Simulation summary

According to vdW-DF2, 1T-TiTe₂ (on the lattice of TaTe2) (remark: without LO-TO splitting) has an ω_max(Γ) of 223 cm⁻¹.

At the SevenNet-0+D3(BJ) (machine-learned potential) level, tetragonal F2 Sr2 Te2 Zn1 in P4̄m2 (remark: without LO-TO splitting) shows an ω_max(Γ) of 259 cm⁻¹.

At the DFT-r2SCAN level, monoclinic Fe1 V1 in P2₁/m (remark: not the ground state; doubtful: the cells may differ in a second way, such as a distortion that only some of them made, so their differences needn't come from the stated change; without LO-TO splitting) shows an ω_max(Γ) of 298 cm⁻¹.

At the DFT-r2SCAN level, In3Al2As5 in R3m (remark: without LO-TO splitting) shows an ω_max(Γ) of 367 cm⁻¹.

At the DFT-PBEsol level, cubic CaTiO₃ (remark: without LO-TO splitting) shows an ω_max(Γ) of 589 cm⁻¹.

According to MACE-MPA-0 (machine-learned potential), zincite (ZnO) (-1.2% biaxial strain in the (10-10) plane) (remark: without LO-TO splitting) has an ω_max(Γ) of 510 cm⁻¹. When unstrained ZnO (P63mc) is measured, the highest zone-centre phonon is 551.7 cm⁻¹ (single crystal, 10 K, inelastic neutron scattering).

According to DFT-HSE06, A15 Ti₃Pt (-1% biaxial strain in the (111) plane) (remark: without LO-TO splitting) has an ω_max(Γ) of 311 cm⁻¹.

According to DFT-PBEsol, rhombohedral Au1 Rb3 S1 Se1 in R3c (remark: without LO-TO splitting) has an ω_max(Γ) of 340 cm⁻¹.

At the DFT-HSE06 level, Cd2HgS2Te in Imm2 (+1.5% biaxial strain in the (010) plane) (remark: without LO-TO splitting) shows an ω_max(Γ) of 265 cm⁻¹.

At the DFT-HSE06 level, monoclinic Ga1 Nb1 O4 in C2/m (+1.5% biaxial strain in the (010) plane) (remark: without LO-TO splitting) shows an ω_max(Γ) of 913 cm⁻¹.

According to DFT (LDA), cubic Ag1 Pb1 Sc1 in F4̄3m (remark: without LO-TO splitting) has an ω_max(Γ) of 194 cm⁻¹.

According to DFT-r2SCAN, monoclinic C3 Mg2 in C2/m (remark: without LO-TO splitting) has an ω_max(Γ) of 1731 cm⁻¹.

At the rVV10 level, rhombohedral As2 Se4 Sn1 in R3̄m (remark: without LO-TO splitting) shows an ω_max(Γ) of 209 cm⁻¹.

At the DFT-HSE06 level, L21 VRu₂Si (at 2.5 GPa) (remark: not the ground state; without LO-TO splitting) shows an ω_max(Γ) of 303 cm⁻¹.

According to rVV10, 1T-GeTe2 in P-3m1 (remark: without LO-TO splitting) has an ω_max(Γ) of 140 cm⁻¹.

At the PET-OMat-S (machine-learned potential) level, tetragonal Br2 Cl4 Mo1 Rb2 in I4/mmm (on the lattice of Cs2MoCl4Br2) (remark: without LO-TO splitting) shows an ω_max(Γ) of 295 cm⁻¹.

According to PET-OMat-S (machine-learned potential), trigonal Al1 In3 N3 P1 in P3m1 (remark: without LO-TO splitting) has an ω_max(Γ) of 672 cm⁻¹.

At the DFT-PBEsol level, tetragonal Al1 Ga2 P3 in I4̄m2 (-0.75% biaxial strain in the (001) plane) (remark: without LO-TO splitting) shows an ω_max(Γ) of 450 cm⁻¹.

At the DFT-PBEsol level, cubic Mg1 O2 in Pa3̄ (-1.5% biaxial strain in the (001) plane) (remark: without LO-TO splitting) shows an ω_max(Γ) of 917 cm⁻¹.

At the DFT-HSE06 level, CrB-type CaSi (-3% uniaxial strain along [100], other dimensions held) (remark: without LO-TO splitting) shows an ω_max(Γ) of 394 cm⁻¹. In the lab, CaSi (Cmcm) shows a highest zone-centre phonon of 355.9 cm⁻¹ (film, micro-Raman at room temperature).

According to DFT-PBEsol, trigonal Hf1 N2 Sc3 Sn2 in P3m1 (remark: without LO-TO splitting) has an ω_max(Γ) of 522 cm⁻¹.

According to DFT-r2SCAN, tetragonal As1 Ge1 V1 in I4mm (remark: without LO-TO splitting) has an ω_max(Γ) of 246 cm⁻¹.

At the DFT-PBEsol level, rhombohedral Cd1 S7 Zn6 in R3m (remark: without LO-TO splitting) shows an ω_max(Γ) of 345 cm⁻¹.

At the DFT (LDA) level, orthorhombic Be1 Cd1 Se1 Te1 in Pmm2 (remark: without LO-TO splitting) shows an ω_max(Γ) of 470 cm⁻¹.

According to optPBE-vdW, orthorhombic Al1 B2 Ga1 Sb4 in Pmm2 (+3% biaxial strain in the (001) plane) (remark: without LO-TO splitting) has an ω_max(Γ) of 470 cm⁻¹.

According to DFT-PBEsol, monoclinic In1 N4 Sc2 Y1 in C2/m (remark: without LO-TO splitting) has an ω_max(Γ) of 595 cm⁻¹.

At the DFT-r2SCAN level, MgCuIn in F-43m (remark: without LO-TO splitting) shows an ω_max(Γ) of 224 cm⁻¹.

According to DFT-PBEsol, tetragonal Mg1 S2 Zn1 in I4̄2d (at 3 GPa) (remark: without LO-TO splitting) has an ω_max(Γ) of 377 cm⁻¹.

At the DFT-r2SCAN level, KNaTeBr6 in P312 (remark: without LO-TO splitting) shows an ω_max(Γ) of 196 cm⁻¹.

At the PET-MAD-S 1.6+D3(BJ) (machine-learned potential) level, TiSn3S3Se5 in P3m1 (remark: without LO-TO splitting) shows an ω_max(Γ) of 340 cm⁻¹.

At the GFN1-xTB (tight binding) level, orthorhombic Al2 As2 In3 P3 in Imm2 (+2% biaxial strain in the (001) plane) (remark: without LO-TO splitting) shows an ω_max(Γ) of 383 cm⁻¹.

At the PET-OMAD-S (machine-learned potential) level, WMoPt2 in P4/mmm (remark: without LO-TO splitting) shows an ω_max(Γ) of 194 cm⁻¹.